First-principles data

PBEsol+D3 run on Zn2In2O5 (P6_3/mmc), +3% biaxial strain in the (0001) plane, other dimensions held finished: theoretical band gap = 0.65 eV [observed: Zn2In2O5 (phase not stated): band gap 2.9 eV (3.6e+20 carriers per cm³)]
r2SCAN+rVV10 run on TiNbC2 (P4/mmm) finished: volume = 10.8 Å³ per atom
PBE run on InGaAl2Se6 (Cm) (remark: doubtful) finished: hole mass (harmonic mean over directions) = 0.689 m_e
PET-OMAD-S (machine-learned potential) run on lithium osmate (LiOsO3) (R-3c), -1.5% biaxial strain in the (0001) plane finished: energy relative to the unstrained cell = 3.908 meV/atom, mean in-plane stress, positive in tension = -4.379 GPa
GFN1-xTB (tight binding) run on zinc-blende GaP (F-43m) finished: Vickers hardness (empirical estimate) = 6.000 GPa, longitudinal speed of sound in a polycrystal = 5.719 km/s, transverse speed of sound in a polycrystal = 3.272 km/s, elastic Debye temperature = 383.2 K [observed: Knoop hardness 8.34 GPa, longitudinal speed of sound 6.32 km/s (298 K), transverse speed of sound 3.75 km/s, Debye temperature 445 K (zincblende)]
PBE run on Li2Pb2Mg2O5 (P-3m1) finished: energy of formation = -1.71 eV per atom
PBE+U run on Mn4TiVO8 (P1) finished: theoretical gap between filled and empty bands at the mesh's k-points, which can be wider than the band gap (0 if under 0.1 eV) = 0.73 eV
AM05 run on zinc-blende beryllium selenide, +3% shear strain between [110] and [001] finished: theoretical smallest direct gap = 4.139 eV [observed: unstrained BeSe (zincblende, F-43m): smallest direct gap 5.5 eV (direct gap at zone centre)]
PBE+D3(BJ) run on Ga8SeS7 (P3m1), at 2 GPa finished: change in volume = -4.983 %
LDA run on CaSnZnO3 (P4mm) finished: volume = 14.8 Å³ per atom
HSE06@PBE run on zinc-blende SiGe, at 2 GPa finished: theoretical smallest direct gap = 2.709 eV
PBE run on Pb2AlNbO6 (P4/mmm) (remark: doubtful) finished: mean electron mass = 0.41 electron masses